At the MACE-MPA-0 (machine-learned potential) level, KLi<sub>2</sub>AuO<sub>2</sub> (#44) shows a minimum optical phonon frequency ω<sub>min</sub> at the Γ point (imaginary modes negative) of -231.6 cm^-1. According to SevenNet-0 (machine-learned potential), face-centered cubic Au has a volume per atom of 18.1 Å³ per atom. As measured, it has a volume of 16.96 Å³/atom (diffraction). At the revPBE level, FeCoB<sub>2</sub> (#38) shows a magnetic moment of 0.21 Bohr magnetons per atom. According to DFT-PBEsol, MgCdSnGeO6 (R3) (+3% biaxial strain in the (0001) plane) has an electron effective mass m* of 0.21 mₑ. At the PBE0@PBE level, ordered Na<sub>0.6</sub>Li<sub>0.4</sub>Cl (#12) shows a calculated lowest direct band-gap energy E<sub>dir</sub> of 7.362 eV. According to DFT-PBE, LaLuO3 (P3m1) (remark: without LO-TO splitting) has an ω<sub>max</sub>(Γ) of 511 cm^-1. At the DFT-r2SCAN level, LaH2F (P6/mmm) (-3% uniaxial strain along [11-20], other dimensions held) (remark: without LO-TO splitting) shows an ω<sub>max</sub>(Γ) of 1210 cm^-1. At the DFT-PBEsol level, CoNiGeSi (#26) (-1% uniaxial deformation along [001]) shows a lattice constant a of 3.272 Å, a b lattice parameter of 5.778 Å, a lattice parameter c of 5.187 Å, a theoretical density of 7.396 g/cc, an avg. NN distance r<sub>NN</sub> of 2.280 Å and a shortest Ge nearest-neighbour distance of 2.313 Å. At the DFT (LDA) level, InGaO<sub>3</sub> (#8) shows a calculated lowest direct band-gap energy E<sub>dir</sub> of 1.475 eV. Experimentally, InGaO3 (β-Ga2O3 type, C2/m) has a band gap of 3.3 eV (approximate). According to MACE-MPA-0 (machine-learned potential), ordered W<sub>0.375</sub>Mo<sub>0.625</sub>N (#187) has an elastic stiffness constant C<sub>44</sub> of 205.6 GPa, a Poisson's ratio from the Hill-averaged bulk and shear moduli of 0.290, a longitudinal sound velocity v<sub>l</sub> (polycrystalline) of 7.873 km/s, a polycrystalline transverse sound velocity of 4.282 km/s and an elastic Debye temperature θ<sub>D</sub> of 661.8 K. At the PET-OMat-S (machine-learned potential) level, ordered Hg<sub>0.4</sub>Cd<sub>0.6</sub>S<sub>0.4</sub>Se<sub>0.6</sub> (#160) shows a volume per atom of 28.7 Å³ per atom. At the SevenNet-0 (machine-learned potential) level, ordered Mg<sub>0.5</sub>Cd<sub>0.25</sub>Zn<sub>0.25</sub>Te (#156) (ordered P3m1 structure with 10% unlike-atom pairs) shows a volume per atom of 33.7 Å³ per atom. At the DFT-PBE level, W<sub>5</sub>Mo<sub>2</sub> (#69) shows a largest W–ligand distance in the first coordination shell of 2.760 Å. At the Stillinger-Weber (force field) level, ordered CdS<sub>0.25</sub>Se<sub>0.5</sub>Te<sub>0.25</sub> (#8) (-2% uniaxial deformation along [010]) shows an energy difference ΔE with respect to the unstrained lattice of 2.550 meV per atom and a uniaxial normal stress (compression negative) of -1.458 GPa. According to DFT-PBE, Hf<sub>3</sub>SiO<sub>8</sub> (#10) (at a pressure of 3 GPa) has a lattice constant a of 4.659 Å, a b lattice parameter of 3.122 Å, a lattice parameter c of 9.388 Å, a theoretical density of 8.412 g/cc, an avg. NN distance r<sub>NN</sub> of 1.954 Å and a mean distance between the silicon site and the 6 closest atoms of 1.881 Å. According to DFT (LDA), TlGa2P3 (I-4m2) has an elastic Debye temperature θ<sub>D</sub> of 332.1 K. At the DFT-r2SCAN level, GaAlO<sub>3</sub> (#155) (ordered R32 structure with 12% unlike-atom pairs) (remark: doubtful: it includes the strain energy of another functional's geometry) shows an energy measured from that of the R32 ordering with an unlike-pair fraction of 75% of 0.142 meV per atom. At the B3LYP level, ordered In<sub>0.5</sub>Al<sub>0.5</sub>Sb (#115) shows a calculated lowest direct band-gap energy E<sub>dir</sub> of 1.635 eV. At the r2SCAN+rVV10 level, MoSi<sub>7</sub>C<sub>8</sub> (#160) (at a pressure of 6 GPa) shows a density of states N(E) averaged over approximately E<sub>F</sub> ± 0.4 eV of 0.131 states/eV per atom. According to DFT-PBEsol, EuAgNiP<sub>2</sub> (#119) has a theoretical density of 7.834 g/cc, an avg. NN distance r<sub>NN</sub> of 2.488 Å, a lattice constant a of 4.017 Å, a lattice parameter c of 9.994 Å and a mean distance between the europium site and the 16 closest atoms of 3.132 Å. At the PET-MAD-S 1.6 (machine-learned potential) level, In<sub>4</sub>Ga<sub>3</sub>As<sub>3</sub>Sb<sub>4</sub> (#8) (at a pressure of 1.5 GPa) shows a volume per atom of 28.6 Å³ per atom. According to DFT-PBEsol, ordered Ga<sub>2</sub>P<sub>0.5</sub>Sb<sub>0.5</sub>Bi (#121) (at a pressure of 1 GPa) has a lattice constant a of 5.994 Å, a lattice parameter c of 12.04 Å, a theoretical density of 6.522 g/cc, an avg. NN distance r<sub>NN</sub> of 2.494 Å, a shortest Bi nearest-neighbour distance of 2.681 Å and a largest Bi–ligand distance in the first coordination shell of 2.681 Å. At the EAM (force field) level, Fe<sub>9</sub>Pt<sub>2</sub>Pd (#123) (+4.5% equibiaxial strain in (100)) shows an energy difference ΔE with respect to the unstrained lattice of -9.936 meV per atom and an average of the two in-plane principal stresses (tension taken as positive) of -6.688 GPa. At the DFT-PBEsol level, a two-dimensional structure of ordered W<sub>0.5</sub>Mo<sub>0.5</sub>S<sub>2</sub> shows an ionization energy of 5.82 eV. At the DFT-PBE level, LaBiAl<sub>2</sub>O<sub>6</sub> (#132) shows a volume per atom of 11.1 Å³ per atom. At the PW91 level, Be (#194) shows a density of states N(E) averaged over approximately E<sub>F</sub> ± 0.2 eV of 0.059 states/eV per atom. According to DFT-PBE, Ta5C6 (P63/mcm) has a volume per atom of 12.0 Å³ per atom. At the DFT-PBEsol level, SnAl5 (C2/m) shows a theoretical density of 3.873 g/cc, an avg. NN distance r<sub>NN</sub> of 2.846 Å, a b lattice parameter of 2.998 Å, a lattice parameter c of 6.010 Å, a β angle of the conventional unit cell of 103.2 degrees and a mean distance between the tin site and the 12 closest atoms of 3.022 Å. According to optB88-vdW, B20 NiSi (#198) has a density of states N(E) averaged over approximately E<sub>F</sub> ± 0.2 eV of 0.327 states/eV per atom. At the DFT-PBE level, Pt<sub>3</sub>Zn<sub>3</sub>Sn<sub>2</sub> (#6) (-0.8% uniaxial deformation along [010]) shows a volume per atom of 19.0 Å³ per atom. According to DFT-PBE, MgCd<sub>3</sub>Zn<sub>3</sub>O<sub>7</sub> (#8) (-1.6% uniaxial deformation along [001]) has an electron effective mass m* of 0.09 mₑ. According to CHGNet 0.3.0 (machine-learned potential), hexagonal Na<sub>3</sub>Sb (at a pressure of 1 GPa) has a volume per atom of 28.5 Å³ per atom. As measured, Na3Sb (P63/mmc) at ambient pressure has a volume of 29.48 Å³/atom (diffraction).